Calculated properties

Compound & Symmetry & System & Theory & Remark & Result & experimental value \\
\hline
zirconium aluminum carbide (Zr$_5$Al$_2$C$_3$) & No. 166 & (11$\bar{2}$0) in-plane biaxial strain of +1.6%, no out-of-plane cell relaxation & GGA-PBEsol & - & density of electronic states g(E) within roughly 0.2 eV on either side of the Fermi level 0.310 states/eV per atom; E(ε) − E(0) 8.565 meV per atom; avg. in-plane stress (+ = tension) 5.105 GPa & - \\
Fe-Pt compound FePt$_3$ & No. 123 & (001) in-plane biaxial strain of +1.5% & GGA-PBEsol & - & volume 14 A^3/atom & unstrained FePt3 (Pm-3m): volume = 14.42 Å³/atom (diffraction) \\
B2 cobalt monosilicide & - & - & MACE-MPA-0 (machine-learned potential) & - & Hill-averaged shear modulus G$_H$ 64.30 GPa; Hill Young's modulus E$_H$ 178.4 GPa; elastic tensor component C$_{11}$ 297.8 GPa; elastic tensor component C$_{12}$ 246.4 GPa; elastic tensor component C$_{44}$ 116.7 GPa; Poisson's ratio (Voigt–Reuss–Hill average) 0.387 & - \\
Pb3Ge2 & R-3m & - & LDA (VWN) & - & density of electronic states g(E) within roughly 0.2 eV on either side of the Fermi level 0.524 states/eV per atom & - \\
vanadium aluminum oxide (VAlO$_3$) & No. 155 & +3% strain applied along the [11$\bar{2}$0] axis & MACE-MPA-0 (machine-learned potential) & - & volume 10 A^3/atom & - \\
Ce-Mg compound CeMg & No. 221 & +1.6% strain applied along the [001] axis & PET-OMat-S (machine-learned potential) & without LO-TO splitting & highest optical phonon frequency at Γ 216 cm⁻¹ & - \\
Ti$_6$VC$_2$N$_5$ & No. 160 & (0001) in-plane biaxial strain of +1.5%, no out-of-plane cell relaxation & PET-OMat-S (machine-learned potential) & - & E(ε) − E(0) 8.124 meV per atom; avg. in-plane stress (+ = tension) 8.634 GPa & - \\
beta-bismuth monoiodide & - & C2/m (form 1) before relaxation & PBE+D3(BJ) & - & heat of formation -0.5 eV/atom & formation enthalpy = -13.33 kcal/mol (298 K) \\
In$_2$SbAlN$_4$ & No. 82 & - & PW91 & - & computed lowest direct band-gap energy E$_{dir}$ 0.484 eV & - \\
Pt-Mn-Ga compound Pt$_2$MnGa & No. 225 & same cell size and shape as Co$_2$MnGa & r²SCAN & - & magnetic moment per atom 1.0 Bohr magnetons per atom & - \\
GeSi$_3$O$_8$ & No. 12 & (100) in-plane biaxial strain of +1.5% & HSE06@PBE & - & computed lowest direct band-gap energy E$_{dir}$ 5.610 eV & - \\
tetragonal rutile vanadium dioxide & - & (110) in-plane biaxial strain of +2.25%, no out-of-plane cell relaxation & CHGNet 0.3.0 (machine-learned potential) & doubtful: it relaxed to a cell whose proportions differ from the given one's by over 8% & E(ε) − E(0) 16.29 meV per atom; avg. in-plane stress (+ = tension) 11.89 GPa & - \\
InS (indium monosulfide) & No. 12 & (010) in-plane biaxial strain of +2% & DFT-LDA & - & E(ε) − E(0) 5.783 meV per atom; avg. in-plane stress (+ = tension) 2.037 GPa & - \\
SnGeSi6 & P-42m & - & GW (G₀W₀@PBE) & - & computed lowest direct band-gap energy E$_{dir}$ 0.573 eV & - \\
Cd$_2$Sc$_2$AlGaO$_8$ & No. 6 & - & MACE-MPA-0 (machine-learned potential) & - & lowest ω$_{opt}$(Γ) (< 0 if imaginary) 65.48 cm⁻¹ & - \\
molybdenum iridium oxide (MoIrO$_6$) & No. 123 & pressurized to 5 GPa & GGA-PBE & - & lattice parameter a 3.765 angstrom; lattice parameter c 7.538 angstrom; ρ 5.970 g/cm3; mean nearest-neighbour distance 1.879 angstrom; shortest bond length from Mo to its first coordination sphere 1.873 angstrom; distance from molybdenum to the furthest atom in its first coordination sphere 1.882 angstrom & - \\